{"formula": "(11-20) W2MoTaN4 surface", "sg": "P3m1, No. 156", "case": "7.2 Å thick film", "xc": "DFT-PBE", "average nearest-neighbour interatomic distance [Å]": 2.096, "extent of the slab's atomic coordinates along the surface normal [Å]": 5.749, "shortest nearest-neighbor distance [Å]": 1.997}
{"formula": "MoSSe", "sg": "Pnma", "case": "sheet, 4 layers", "xc": "r2SCAN+D3(BJ)", "EA [eV]": 4.18}
{"formula": "nickeline (nickel monoarsenide)", "case": "neutral As antisite on the Ni site (As_Ni), 32 atoms per supercell", "xc": "DFT-PBEsol", "density of states within about 0.4 eV of the Fermi energy [states/eV per atom]": 0.530}
{"formula": "ordered Hf0.5Zr0.5", "sg": "P-6m2, No. 187", "xc": "DFT-PBE", "lattice constant a [Å]": 3.218, "c lattice constant [Å]": 5.124, "density [g/cc]": 9.749, "average nearest-neighbour interatomic distance [Å]": 3.165, "shortest nearest-neighbor distance [Å]": 3.165}
{"formula": "BaSrCl4", "sg": "P4/mmm", "xc": "DFT-PBEsol", "calculated E_gap [eV]": 5.09}
{"formula": "aluminium tantalate", "sg": "C2/m, No. 12", "case": "neutral Ta antisite on the Al site (Ta_Al), 36-atom supercell, referenced to the pure elements", "xc": "LAK", "remark": "doubtful: it includes the strain energy of another functional's geometry", "ΔE_f [eV]": 3.62}
{"formula": "TaMoS2Se2", "sg": "P3m1, No. 156", "case": "Cl substitutional on S (Cl_S) (next to 3 Mo), doped at 1 in 8, biaxially strained by -1.5% in the (0001) plane", "xc": "PBE+D3(BJ)", "lattice constant a [Å]": 3.241, "c lattice constant [Å]": 12.27, "doped-site bond distance d_avg, averaged over the 3 nearest neighbours [Å]": 2.471, "lattice volume change on a per-atom basis [%]": -1.174}
{"formula": "Ga6Te3SeS2", "case": "neutral Te antisite on the S site (Te_S) in a sheet, 36 atoms per supercell", "xc": "DFT-PBEsol", "remark": "doubtful", "ionization potential [eV]": 5.27}
{"formula": "PbBi4Te7", "sg": "P-3m1", "case": "neutral Pb interstitial, 36-atom cell, from the pure elements", "xc": "PBE+D3(BJ)", "ΔE_f [eV]": 1.71}
{"formula": "(111) NiAg3 surface", "sg": "Pm-3m, No. 221", "case": "11.3 Å thick film", "xc": "EAM (force field)", "surface energy per unit area [J/m²]": 1.01}
{"formula": "Ga4P2NAs", "sg": "Pm, No. 6", "xc": "GFN1-xTB (tight binding)", "enthalpy of mixing ΔH_mix from the Pmm2 end members Ga4P3As and Ga4N3As [meV per atom]": 11.35}
{"formula": "(11-20) Si3GeSn2 surface", "sg": "P3m1, No. 156", "case": "4.2-Å-thick slab passivated with hydrogen", "xc": "DFT (LDA)", "ionization potential [eV]": 5.02}
{"formula": "In2NP", "sg": "P3m1", "case": "(11-20) surface, 7.6 Å film", "xc": "DFT-PBEsol", "EA [eV]": 4.61}
{"formula": "(001) NiAl2 surface", "sg": "Immm, No. 71", "case": "16.0 Å thick film", "xc": "DFT (r2SCAN)", "E_vac − E_F [eV]": 4.15}
{"formula": "AlTlS2", "sg": "P6_3/mmc, No. 194", "case": "Mn substitutional on Al (Mn_Al), 1 out of 8", "xc": "optB88-vdW", "total spin magnetic moment of the cell [μB]": 3.989, "largest local spin magnetic moment μ_spin [μB]": 3.702}
{"formula": "YSc2In2N5", "sg": "R-3m", "xc": "AM05", "remark": "doubtful: it includes the strain energy of another functional's geometry", "formation enthalpy [eV atom⁻¹]": -1.00}
{"formula": "iron palladium", "sg": "R-3m, No. 166", "xc": "DFT-PBEsol", "density of states within about 0.2 eV of the Fermi energy [states/eV per atom]": 0.862, "Fermi-surface average of v_F [10⁵ m/s]": 3.838, "spin polarisation in the vicinity of the Fermi level [%]": -67.67, "largest local spin magnetic moment μ_spin [μB]": 2.937, "measured": "FePd (P4/mmm): ordered moment 3.01 μB (for Fe, extrapolated from room temperature to 0 K, by neutron diffraction)"}
{"formula": "(110) niobium(IV) carbide surface", "sg": "F-43m, No. 216", "case": "8.5 Å thick film", "xc": "DFT-PBEsol", "surface energy per unit area [J/m²]": 2.20, "measured": "NbC (Fm-3m): mean surface energy 2.35 J/m²"}
{"formula": "wurtzite CdO", "sg": "P63mc", "case": "neutral Cd vacancy, 36-atom cell, O-rich", "xc": "DFT (r2SCAN)", "ΔE_f [eV]": 3.12}
{"formula": "GeSSe", "sg": "P3m1", "case": "sheet, 1 layer", "xc": "hybrid DFT (HSE06)", "remark": "doubtful", "EA [eV]": 5.67}
{"formula": "(010) ordered Mg0.5Zn0.5O surface", "sg": "C2/m, No. 12", "case": "7.5 Å thick film", "xc": "hybrid DFT (HSE06)", "calculated direct band gap [eV]": 2.439, "measured": "Mg0.5Zn0.5O (alloy, P63mc): band gap 4.5 eV (film)"}
{"formula": "collapsed tetragonal calcium iron arsenide", "sg": "I4/mmm, No. 139", "case": "neutral vacant Fe site (Va_Fe), 25-atom supercell, referenced to the pure elements", "xc": "DFT-PBE", "remark": "doubtful: it includes the strain energy of another functional's geometry", "ΔE_f [eV]": -0.19}
{"formula": "FeSi2", "sg": "Fm-3m", "case": "(111) surface, 9.3 Å film", "xc": "DFT-PBE", "density of states within about 0.2 eV of the Fermi energy [states/eV per atom]": 0.712, "largest local spin magnetic moment μ_spin [μB]": 0.000}
{"formula": "(10-10) WZ indium(III) phosphide surface", "case": "10.8 Å thick film", "xc": "DFT (r2SCAN)", "EA [eV]": 3.92, "measured": "InP (F-43m): electron affinity 4.4 eV (300 K)"}